Q: What does LDA give for monoclinic PtPdNi2 in C2/m?
A: The net moment is 0.50 μB/atom.

Q: What does MS2 give for hexagonal nickel monotelluride (NiTe) in P6_3/mmc (on the lattice of CrTe)?
A: The net moment is 0.43 μB/atom.

Q: What does GGA-PBEsol give for hexagonal TaReSe4 in P-6m2?
A: The net moment is 0.00 μB/atom.

Q: What does GGA-PBE give for YMn4Ni in Cmcm?
A: The net moment is 1.09 μB/atom.

Q: What does GGA-PBEsol give for hexagonal Li6CoAs2 in P-62m?
A: The net moment is 0.06 μB/atom.

Task: estimate the rev-vdW-DF2 result for orthorhombic MnNbS4 in Amm2 (+2.4% biaxial strain in the (100) plane).
Answer: net moment 0.00 μB/atom

Q: What does PBE+U give for Na2CrGeO5 in P21212?
A: The net moment is 0.22 μB/atom.

Q: What does GGA-PBEsol give for tetragonal diiron arsenide (Fe2As) in P4/nmm?
A: The net moment is 1.06 μB/atom.

Q: What does GGA-PBEsol give for Sc2RuFeO6 in R3?
A: The net moment is 0.40 μB/atom.

Task: estimate the GGA-PBEsol result for AlBiFe2O6 in C2/m (remark: not the ground state).
Answer: net moment 0.43 μB/atom

Q: What does GGA-PBEsol give for rhombohedral CaLa2FeO6 in R-3 (+1% uniaxial strain along [0001], other dimensions held)?
A: The net moment is 0.20 μB/atom.

Experiment gives NiFe (alloy, Fm-3m) at ambient pressure a saturation moment per atom of 1.64 μB (magnetic induction).
Q: What does PW91 give for cubic NiFe in Pm-3m (at 7.5 GPa)?
A: The net moment is 1.71 μB/atom.

Q: What does HSE give for FeSe2 in P-3m1 (remark: not the ground state)?
A: The net moment is 0.71 μB/atom.

Q: What does GGA-PBE give for Co7Pd3 in P3m1?
A: The net moment is 1.31 μB/atom.

Q: What does GGA-PBE give for MoFeNi in P21/m?
A: The net moment is 0.00 μB/atom.

Q: What does GGA-PBE give for antiperovskite MgCo3C?
A: The net moment is 0.22 μB/atom.

Task: estimate the GGA-PBE result for cubic Co15Ni8B6 in Fm-3m.
Answer: net moment 0.75 μB/atom

As measured, LaFeO3 (orthorhombic perovskite, Pnma) has a saturation moment per atom of 0.0088 μB (single crystal, in a saturating field, weak ferromagnetic moment of canted antiferromagnet, bulk).
Task: estimate the PBE+rVV10L result for rhombohedral lanthanum iron oxide (LaFeO3) in R-3c (started as R-3c).
Answer: net moment 0.59 μB/atom

Q: What does GGA-PBEsol give for monoclinic ordered CuCd0.5Zn0.5O2 in Cm?
A: The net moment is 0.08 μB/atom.

Q: What does BLYP give for Fe2CoPt in R3m?
A: The net moment is 1.87 μB/atom.

Task: estimate the r²SCAN result for rhombohedral BiRuAl2O6 in R3 (on the lattice of BiRuFe2O6).
Answer: net moment 0.10 μB/atom

Task: estimate the GGA-PBEsol result for orthorhombic ordered FeSn0.25Ge1.75 in Amm2 (+1% biaxial strain in the (100) plane).
Answer: net moment 0.40 μB/atom

Experimentally, Ni (Fm-3m) has a saturation moment per atom of 0.606 μB (at absolute zero).
Task: estimate the LDA result for cubic nickel (Ni) in Fm-3m (spins ferromagnetic).
Answer: net moment 0.64 μB/atom

Task: estimate the LDA result for Fe2Co2Ni in I4mm (remark: doubtful).
Answer: net moment 0.48 μB/atom

Q: What does HSE give for rhombohedral CrNbN2 in R-3m?
A: The net moment is 0.46 μB/atom.

Q: What does GGA-PBE give for RuCoPtNi in Pmmm (on the lattice of FeCoPtNi)?
A: The net moment is 0.63 μB/atom.

Experiment gives Fe (Im-3m) a saturation moment per atom of 2.2 μB (bcc).
Q: What does r²SCAN give for bcc Fe in Im-3m (started as bcc)?
A: The net moment is 2.63 μB/atom.

Task: estimate the PW91 result for orthorhombic FeCoPt3Ni3 in Pmm2.
Answer: net moment 1.03 μB/atom

Q: What does r²SCAN give for CoPt2Al in P3m1 (at 10 GPa)?
A: The net moment is 0.43 μB/atom.

Task: estimate the PBE+U result for cubic ferric fluoride (FeF3) in Pm-3m (-0.8% biaxial strain in the (001) plane).
Answer: net moment 1.25 μB/atom

Task: estimate the GGA-PBEsol result for monoclinic WMn3Co4P4 in Pm (+2.25% biaxial strain in the (100) plane, other dimensions held).
Answer: net moment 0.86 μB/atom

Task: estimate the r²SCAN result for orthorhombic Mn2CoNi in Pmmm.
Answer: net moment 0.32 μB/atom